Ni2P4Zr9 [P4/mbm, #127]
functional: PBE
maximum atom-resolved spin moment: 0.000 μB

AgAlSSe [Cc]
functional: PET-MAD-S 1.6+D3(BJ) (machine-learned potential)
atomic volume: 22.4 Å3/atom

HfZrTi2N4 [Cmme]
functional: PW91
remark: doubtful: it includes the strain energy of another functional's geometry
heat of formation: -1.75 eV per atom

Se (selenium) [P3_121, #152]
functional: PBE+D3
atomic volume: 25.8 Å3/atom
lab value: volume = 27.10 Å³/atom (diffraction)